Computed values

## Ta4Se3S5 in R3m
HISS+SOC results
computed energy gap: 0.00 eV

## Ag2As2S7 in C2/m
HSE results
computed energy gap: 0.00 eV

## RaCr$_2$Bi$_2$ in I4/mmm, at a pressure of 0.5 GPa
TM results
computed energy gap: 0.00 eV

## Ag2S in Cmcm
HSE results
remark: doubtful: it relaxed to a cell whose proportions differ from the given one's by over 8%
computed energy gap: 1.91 eV
measured: Ag2S (P21/c): band gap 1.0 eV (diffuse reflectance spectroscopy)

## C6H4BBrO2 in C2/c, -0.75% biaxial strain in the (001) plane
HSE06+D3 results
computed energy gap: 4.78 eV

## Cd$_5$Be$_3$S$_7$Te in Cm, [010] axis strained by -3%, remaining dimensions unchanged
r2SCAN0 results
computed energy gap: 3.21 eV

## Fe$_3$Sn in P6$_3$/mmc, (10$\bar{1}$0) biaxial strain, ε = +1%
PBEsol+DMFT results
computed energy gap: 0.00 eV

## NbO$_2$ in Fm$\bar{3}$m
PBEsol+DMFT results
computed energy gap: 0.00 eV
measured: NbO2 (I41/a): band gap 0.88 eV

## Ni2CoTaO6 in R3, #146
OFR2 results
computed energy gap: 0.00 eV

## Pt2Cu3Au3 in P2/m
SCAN results
computed energy gap: 0.00 eV

## Cd$_2$ZnS$_2$Se in P3m1, at a pressure of 6 GPa
GGA-PBEsol results
computed energy gap: 0.67 eV

## BaB$_6$ in Pm$\bar{3}$m
HSE results
remark: doubtful
computed energy gap: 0.44 eV

## Tl$_2$BaCd$_2$Se$_4$ in C2/m
MGGAC results
computed energy gap: 1.90 eV

## NaLiSc$_2$S$_4$ in P3m1, (0001) biaxial strain, ε = -3%
sX-LDA results
computed energy gap: 1.91 eV

## C3H9ClGe in P21/m
r2SCAN+D3(BJ) results
computed energy gap: 6.01 eV

## SrSn$_2$Se$_3$ in Immm, -2.4% strain applied along the [010] axis
HLE17 results
computed energy gap: 1.26 eV